Calculated properties

Crystal & Symmetry & Case & Theory & Remark & Calculated smallest direct gap [eV] & experiment \\
\hline
Li4BaBi2 & R-3m & - & LDA & - & 0.660 & - \\
Bi$_2$In$_2$Sb$_2$Te$_9$ & C2/m & nanosheet, number of layers: 1 & rVV10 & - & 0.655 & - \\
Cd3HgS3Se & Cm & (010) surface, 10.4 Å film & HSE06 & - & 2.206 & - \\
Y2ScN3 & P-3m1 & (11-20) surface, 8.4 Å film & HSEsol & - & 1.019 & - \\
Cs2PdTe2 & Immm & - & HSE06 & - & 2.072 & - \\
Cs$_2$OsO$_2$Cl$_4$ & I4/mmm & (100) slab, 7.2 Å thick & PBEsol & - & 1.630 & - \\
HfTe$_5$ & Cm & nanosheet, 3L & HSE06+D3 & - & 0.774 & bulk HfTe5 (Cmcm): band gap 0.01 eV (single crystal, 4.2 K, magneto-infrared Landau level spectroscopy) \\
CdZn$_2$S$_2$Te & P3m1 & - & PBEsol & - & 0.228 & - \\
In2AlAs3 & P63mc & (10-10) surface, 3.6 Å film & HISS & - & 2.575 & - \\
CsMoTeO$_6$ & P312 & (11$\bar{2}$0) slab, 5.4 Å thick & HSE06 & doubtful & 0.834 & - \\
PtPdTe$_2$Se$_2$ & P2$_1$/c & (010) slab, 6.5 Å thick & PBEsol & doubtful: the gap is so narrow that the bands may be crossed or inverted & 0.179 & - \\
SrZnO$_2$ & Pnma & (100) slab, 5.8 Å thick & r2SCAN & doubtful: the cells may differ in a second way, such as a distortion that only some of them made, so their differences needn't come from the stated change & 1.968 & SrZnO2 (Pnma): band gap 3.95 eV (nanostructure, optical absorption edge) \\